We ran PBEsol on HfVO4 (P-421m, No. 113) (m/n superlattice, m = 2, n = 2) and found that its electronic density of states near the Fermi level (within about 0.4 eV) is 0.357 states/eV per atom, its spin polarization near the Fermi level is 95.75 % and its maximum spin magnetic moment on a single atom is 0.984 μB.

We ran PBEsol on FePtNi2 (P2/m) and found that its electronic density of states near the Fermi level (within about 0.4 eV) is 1.096 states/eV per atom, its spin polarization near the Fermi level is -58.29 % and its maximum spin magnetic moment on a single atom is 2.833 μB.

When SnPbCSi (Pmm2, No. 25) (m/n superlattice, m = 3, n = 3) is calculated with PBEsol, the electronic density of states near the Fermi level (within about 0.4 eV) is 0.222 states/eV per atom.

We ran PBE on TaNbCTe (Imm2, No. 44) (remark: doubtful: the average over energy may be far from the value at the Fermi level itself, and can even change the other way) and found that its electronic density of states near the Fermi level (within about 0.4 eV) is 0.401 states/eV per atom.

When Co4AgAuZn2 (P2/m, No. 10) (m/n superlattice, m = 1, n = 1) is calculated with WC, the electronic density of states near the Fermi level (within about 0.4 eV) is 1.019 states/eV per atom, the spin polarization near the Fermi level is -61.63 % and the maximum spin magnetic moment on a single atom is 1.498 μB.

When ZrWSn2Se8 (C2/m, No. 12) is calculated with r²SCAN, the electronic density of states near the Fermi level (within about 0.4 eV) is 0.415 states/eV per atom.

We ran r²SCAN on ZrWN2 (P-3m1, No. 164) and found that its electronic density of states near the Fermi level (within about 0.4 eV) is 0.317 states/eV per atom.

When Co2PdPtNi2 (P3m1, No. 156) (m/n superlattice, m = 1, n = 1) is calculated with SCAN, the electronic density of states near the Fermi level (within about 0.4 eV) is 0.938 states/eV per atom, the spin polarization near the Fermi level is -68.57 % and the maximum spin magnetic moment on a single atom is 2.033 μB.

We ran LDA+SOC on WMoP2SbAs (Pm, No. 6) (m/n superlattice, m = 2, n = 2) and found that its electronic density of states near the Fermi level (within about 0.4 eV) is 0.372 states/eV per atom.

We ran PW91 on Al2MnNi (P4/mmm, No. 123) and found that its electronic density of states near the Fermi level (within about 0.4 eV) is 0.483 states/eV per atom, its spin polarization near the Fermi level is -19.78 % and its maximum spin magnetic moment on a single atom is 2.237 μB.

When CoCuAl (P3m1, No. 156) is calculated with PBEsol, the electronic density of states near the Fermi level (within about 0.4 eV) is 0.852 states/eV per atom, the spin polarization near the Fermi level is -42.97 % and the maximum spin magnetic moment on a single atom is 1.107 μB.

We ran RPBE on HfTiCN (P3m1, No. 156) (m/n superlattice, m = 1, n = 1) and found that its electronic density of states near the Fermi level (within about 0.4 eV) is 0.365 states/eV per atom.

When Co4NiPtCu2 (P2/m) (2 + 2 superlattice) is calculated with PBE, the electronic density of states near the Fermi level (within about 0.4 eV) is 1.176 states/eV per atom, the spin polarization near the Fermi level is -66.34 % and the maximum spin magnetic moment on a single atom is 1.810 μB.

We ran PBEsol on GaAlNAs (P3m1) and found that its electronic density of states near the Fermi level (within about 0.4 eV) is 0.150 states/eV per atom.

When TaAlAg2 (Pccm, No. 49) (m/n superlattice, m = 2, n = 2) is calculated with RPBE, the electronic density of states near the Fermi level (within about 0.4 eV) is 0.504 states/eV per atom.

When Sb (P6/mmm, No. 191) is calculated with revPBE, the electronic density of states near the Fermi level (within about 0.4 eV) is 0.582 states/eV per atom.

When ThGeTe (I4/mmm, No. 139) is calculated with rev-vdW-DF2, the electronic density of states near the Fermi level (within about 0.4 eV) is 0.277 states/eV per atom.

When HfZrMo2N4 (P-6m2, No. 187) (m/n superlattice, m = 1, n = 1) is calculated with WC, the electronic density of states near the Fermi level (within about 0.4 eV) is 0.292 states/eV per atom.

We ran optB88-vdW on Ru4Zn2SnGe (P4/mmm) (1 + 1 superlattice) and found that its electronic density of states near the Fermi level (within about 0.4 eV) is 0.983 states/eV per atom.

We ran r²SCAN on HfBiZn (Pmmn, No. 59) (m/n superlattice, m = 2, n = 2) and found that its electronic density of states near the Fermi level (within about 0.4 eV) is 0.459 states/eV per atom.

When Pt2Pd3 (Immm, No. 71) is calculated with PBEsol (remark: doubtful), the electronic density of states near the Fermi level (within about 0.4 eV) is 1.601 states/eV per atom.

When ZrC (P63/mmc, No. 194) is calculated with PW91, the electronic density of states near the Fermi level (within about 0.4 eV) is 0.179 states/eV per atom.

When Co2Ni2SiGe3 (Pm, No. 6) (m/n superlattice, m = 1, n = 1) is calculated with PBEsol, the electronic density of states near the Fermi level (within about 0.4 eV) is 0.419 states/eV per atom.

When HfZrCN (C2/m, No. 12) (m/n superlattice, m = 1, n = 1) is calculated with PBE, the electronic density of states near the Fermi level (within about 0.4 eV) is 0.247 states/eV per atom.

When ZrNbCN (R3m, No. 160) is calculated with PBEsol, the electronic density of states near the Fermi level (within about 0.4 eV) is 0.324 states/eV per atom.

We ran PBEsol on PdNiTe2Se2 (P2/m, No. 10) (m/n superlattice, m = 1, n = 1) and found that its electronic density of states near the Fermi level (within about 0.4 eV) is 0.477 states/eV per atom.

We ran PBE on FeCoB2 (Pbcm) (2 + 2 superlattice) (remark: not the ground state) and found that its electronic density of states near the Fermi level (within about 0.4 eV) is 0.702 states/eV per atom, its spin polarization near the Fermi level is -38.71 % and its maximum spin magnetic moment on a single atom is 1.019 μB.

When Au2AgIn (Pmm2, No. 25) is calculated with PBE, the electronic density of states near the Fermi level (within about 0.4 eV) is 0.260 states/eV per atom.

As measured, Ni3Fe (Pm-3m) has an ordered moment of 2.97 μB (for Fe, neutron diffraction). We ran SCAN on awaruite (Ni3Fe) and found that its electronic density of states near the Fermi level (within about 0.4 eV) is 0.592 states/eV per atom, its spin polarization near the Fermi level is -56.25 % and its maximum spin magnetic moment on a single atom is 3.199 μB.

We ran r²SCAN on CoPdNi2Ge2Si2 (Pm) (1 + 1 superlattice) and found that its electronic density of states near the Fermi level (within about 0.4 eV) is 0.290 states/eV per atom.

We ran PBE on PdCo2Pt (C2/m, No. 12) and found that its electronic density of states near the Fermi level (within about 0.4 eV) is 1.105 states/eV per atom, its spin polarization near the Fermi level is -67.84 % and its maximum spin magnetic moment on a single atom is 1.948 μB.

When PtPdSe4 (P2/m, No. 10) is calculated with PBE, the electronic density of states near the Fermi level (within about 0.4 eV) is 0.351 states/eV per atom.